Simulation summary

Task: estimate the r²SCAN result for Ta3W5MoAs (tantalum tungsten molybdenum arsenide) (space group P4/nmm).
Answer: mean atomic volume 16.4 Å³ per atom

Q: What does r²SCANh give for LiBaTaSe4 (lithium barium tantalum selenide) (space group P2/m)?
A: The mean atomic volume is 28.2 Å³ per atom.

Q: What does r²SCAN+D4 give for GaOBr (space group Pca21)?
A: The exfoliation energy is 11.7 meV/Å² and the depth of the freestanding layer's conduction band minimum below the vacuum level is 4.44 eV.

Q: What does r²SCAN+rVV10 give for Ba3P2S8 (space group R-3m)?
A: The volumetric mass density is 3.72 g/cm³, the decomposition energy (negative if stable) is 41 meV atom⁻¹ and the crystal binding energy relative to isolated atoms is 4.43 eV per atom.

Task: estimate the r²SCAN+U+rVV10 result for Co2VO4 (cobalt vanadium oxide) (space group I4_1/amd).
Answer: net magnetic moment μ 0.71 μB per atom
Measurements on Co2VO4 (spinel, Fd-3m) find a saturation moment per atom of 0.03 μB.

Q: What does r²SCAN give for Li4PdN2 (lithium palladium nitride) (space group Immm)?
A: The volumetric mass density is 2.98 g/cm³ and the crystal binding energy relative to isolated atoms is 3.13 eV per atom.

Q: What does r²SCAN give for Li2BC3N3 (space group Pmmn)?
A: The ΔEf is -0.22 eV per atom.

Q: What does r²SCAN give for Li2Si2O5 (space group Ccc2)?
A: The volumetric mass density is 2.46 g/cm³, the decomposition energy (negative if stable) is -2 meV atom⁻¹ and the crystal binding energy relative to isolated atoms is 5.80 eV per atom.
Experiment gives Li2Si2O5 (Ccc2) a density of 2.454 g/cm³ (orthorhombic).

Task: estimate the r²SCAN result for MnFe2B3 (space group P21/c).
Answer: volumetric mass density 6.69 g/cm³, decomposition energy (negative if stable) 23 meV atom⁻¹, crystal binding energy relative to isolated atoms 5.51 eV per atom and total DOS at the Fermi energy 0.48 per eV per atom

Task: estimate the r²SCAN with spin-orbit coupling in second variation result for cubic Laves phase TaCo2.
Answer: r2SCAN m_orb at the site with the largest local moment 0.099 μB

Task: estimate the GGA-PBE result for Re3Os (space group Pm-3m).
Answer: mean atomic volume 14.8 Å³ per atom

Q: What does diffusion Monte Carlo on cohesion (with LDA's fixed nodes) give for scheelite-type NaIO4?
A: The DMC atomization energy per atom is 2.88 eV per atom.

Task: estimate the HSE06+D3 result for CuSbSeBr2 (space group Pnma).
Answer: calculated smallest direct band-gap energy Eg,dir 1.26 eV, calculated energy gap including spin-orbit interaction 1.22 eV, volumetric mass density 5.90 g/cm³ and decomposition energy (negative if stable) 11 meV atom⁻¹

Task: estimate the r²SCAN+U result for MnMo2O7 (manganese molybdenum oxide) (space group Pnnm).
Answer: ΔEf -1.96 eV per atom

Task: estimate the r²SCAN result for TiBeAs (titanium beryllium arsenide) (space group P4/nmm).
Answer: mean atomic volume 13.6 Å³ per atom

Task: estimate the r²SCAN result for CuMn2F6 (copper manganese fluoride) (space group P2_1/c).
Answer: largest altermagnetic band splitting 0.31 eV, average AM spin splitting 0.043 eV and altermagnetic (AM) stabilisation energy ΔE = min(E_non-AM) − min(EAM) 2.1 meV per magnetic atom

Q: What does r²SCAN+U give for Zn7Mn2O9 (space group Cm)?
A: The mean atomic volume is 12.2 Å³ per atom.

Q: What does r²SCAN give for Ba3Fe2TiO9 (barium iron titanium oxide) (space group P6_3mc)?
A: The net magnetic moment μ is 0.00 μB per atom.

Task: estimate the r²SCAN result for Co3O4 (cobalt oxide) (space group Fd-3m).
Answer: net magnetic moment μ 0.00 μB per atom

Q: What does r²SCAN give for Sn (space group I-42d) (no spin)?
A: The mean atomic volume is 31.8 Å³ per atom.
In the lab, Sn (I41/amd) shows a volume of 27.06 Å³/atom (298 K, diffraction).

Q: What does r²SCAN give for TlAl2PS6 (space group I422)?
A: The volumetric mass density is 2.92 g/cm³, the decomposition energy (negative if stable) is 6 meV atom⁻¹ and the crystal binding energy relative to isolated atoms is 3.88 eV per atom.

Q: What does r²SCAN give for LuZrSn4 intermetallic (space group I4_1md)?
A: The mean atomic volume is 24.0 Å³ per atom.

Task: estimate the the learned potential PET-MAD, at its own relaxed structure and not DFT's result for LaCuSb (lanthanum copper antimonide) (space group P6_3/mmc).
Answer: MLIP-relaxed volume 24.82 Å³ per atom, MLFF formation energy at the MLFF-optimized geometry -0.903 eV per atom and MLIP hull distance at the MLIP-optimized geometry 103 meV atom⁻¹

Q: What does r²SCAN give for MoFe3Si6 (molybdenum iron silicide) (space group P-4c2)?
A: The volumetric mass density is 5.58 g/cm³, the crystal binding energy relative to isolated atoms is 4.87 eV per atom and the total DOS at the Fermi energy is 0.36 per eV per atom.